formula	space group	case	theory	remark	calculated band gap [eV]	measured
potassium dichromate (K₂Cr₂O₇)	C2/c	-	HSE06	-	4.23	-
Mg(OH)F	Pnma	-	HSE06	-	6.96	-
wurtzite-derived Zn₂PN₃	-	-	DD-RSH-CAM with spin-orbit coupling	-	5.00	band gap 3.7 eV (powder, diffuse reflectance)
As12 Be8 Bi1 P3 Sn8	C2	-	G0W0 with spin-orbit coupling	-	1.11	-
B1 Hf1 N5 Zr5	C2/m	no spin	r2SCAN	-	0.00	-
C2 Na1 Ni1	Amm2	-	r2SCAN	-	0.00	-
Co1 O32 Zr15	P1	-	r2SCAN	-	0.83	-
barium antimonate (BaSb₂O₆)	P3̄1m	-	HSE06	-	4.93	-
CuAu-ordered GaAlAs₂	P4̄m2	-	an optimally tuned hybrid with spin-orbit coupling	-	1.92	-
In4 P1 Sb3	Pmm2	-	HSE06	-	0.27	-
Be1 Cd4 Te5	I4̄	-	DD-RSH-CAM with spin-orbit coupling	-	2.05	-
wurtzite-stannite Cu₂CdSiS₄	-	-	HSE06	-	2.38	band gap 2.45 eV (orthorhombic)
In2GeTe4	I-4	-	HSE06	-	1.06	-
O11 P2 W2	Pnma	-	HSE06	-	3.98	-
Bi1 La3 Se6	Pnnm	-	HSE06	-	1.38	-
Ba1 Cl6 Cs4	R3̄c	-	HSE06	-	6.37	-
Gd24ScGa7O48	Cm	-	HSE06	-	5.29	-
BaLaCuTe3	Pnma	-	HSE06	-	1.42	-
Al1 In1 Te4 Zn1	I4̄	-	HSE06+D3	-	1.76	-
Cd1 Se4 Zn3	P4̄3m	-	r2SCAN	-	1.57	Cd1 Se4 Zn3 (alloy, F-43m): band gap 2.46 eV (film, 15 K, photoluminescence)
Hf2 N4 Th1	Cmcm	-	HSE06	-	0.44	-
Mg3 Se2 Te1	Cc	-	DD-r²SCANH with spin-orbit coupling	-	3.96	-
NdNbO4	C2/c	-	HSE06	4f levels left out	5.29	-
Ba2 S2 Si1 Te2	P2₁/m	-	HSE06	-	2.09	-